DFT results

r2SCAN meta-GGA run on cubic Li-Ti-Zn compound LiTiZn2 (Fm-3m) finished: enthalpy of formation = -0.12 eV atom⁻¹
r2SCAN meta-GGA run on orthorhombic TaCoB2 (tantalum cobalt boride) (Pnma) finished: enthalpy of formation = -0.61 eV atom⁻¹
GGA-PBEsol run on tetragonal LiPt4CuZnAl (P4/mmm) finished: enthalpy of formation = -0.63 eV atom⁻¹
r2SCAN+rVV10 run on Cs2C14As3 (P-1) finished: enthalpy of formation = -0.12 eV atom⁻¹
r2SCAN+rVV10 run on orthorhombic Y2HfS5 (yttrium hafnium sulfide) (Pnma) finished: enthalpy of formation = -2.21 eV atom⁻¹
r2SCAN meta-GGA run on warwickite-type MgScBO4 finished: enthalpy of formation = -3.21 eV atom⁻¹
r2SCAN meta-GGA run on hexagonal TiNb10VB24 (titanium niobium vanadium boride) (P-6m2) finished: enthalpy of formation = -0.78 eV atom⁻¹
r2SCAN meta-GGA run on tetragonal Mn-Fe-Hg compound MnFe4Hg (P4/nmm) finished: enthalpy of formation = 0.07 eV atom⁻¹
r2SCAN meta-GGA run on tetragonal La-Rh-In compound La2Rh2In (P4/mbm) finished: enthalpy of formation = -0.78 eV atom⁻¹
r2SCAN meta-GGA run on triclinic TiSn4O10 (titanium tin oxide) (P-1) finished: enthalpy of formation = -2.14 eV atom⁻¹
r2SCAN+rVV10 run on tetragonal Li-Ti-Cu compound Li2Ti4Cu3 (I4/mmm) finished: enthalpy of formation = -0.04 eV atom⁻¹
r2SCAN meta-GGA run on cubic AgMg6ScS8 (silver magnesium scandium sulfide) (Fm-3m) finished: enthalpy of formation = -1.59 eV atom⁻¹
r2SCAN meta-GGA run on fluorite-type MgF2 finished: enthalpy of formation = -3.70 eV atom⁻¹ [experiment: MgF2 (P42/mnm): formation enthalpy -1124 kJ/mol (quoted CODATA key value)]
r2SCAN meta-GGA run on tetragonal Nd10SiO4(AsO4)9 (I-4) finished: enthalpy of formation = -2.61 eV atom⁻¹
r2SCAN+rVV10 run on Nb3V5O20 (P4) finished: enthalpy of formation = -2.67 eV atom⁻¹
r2SCAN meta-GGA run on Zr6Si11 (Amm2) finished: enthalpy of formation = -0.55 eV atom⁻¹
r2SCAN meta-GGA run on monoclinic TiWMo6Co8Si8 (Pm) finished: enthalpy of formation = -0.46 eV atom⁻¹
r2SCAN meta-GGA run on hexagonal Sc4SbS3 (P6_3/mmc) finished: enthalpy of formation = -1.84 eV atom⁻¹
r2SCAN meta-GGA run on HfNi10ZnAl8 (I4/m) finished: enthalpy of formation = -0.60 eV atom⁻¹
r2SCAN meta-GGA run on orthorhombic ScTi10Pt2B18 (scandium titanium platinum boride) (Cmmm) finished: enthalpy of formation = -1.10 eV atom⁻¹
r2SCAN meta-GGA run on rhombohedral NiAlSi (nickel aluminum silicide) (R-3m) finished: enthalpy of formation = -0.49 eV atom⁻¹
r2SCAN meta-GGA run on orthorhombic GeO2 (Pbcn) finished: enthalpy of formation = -1.78 eV atom⁻¹ [experiment: GeO2 (hexagonal, P3121): formation enthalpy -557.82 kJ/mol (298 K)]
r2SCAN+rVV10 run on cubic Ba3PtO (barium platinum oxide) (Pm-3m) finished: enthalpy of formation = -1.35 eV atom⁻¹
r2SCAN+rVV10 run on CdI2-type ZrTe2 finished: enthalpy of formation = -1.06 eV atom⁻¹ [experiment: formation enthalpy -294.1 kJ/mol (powder, 298.15 K, fluorine combustion calorimetry)]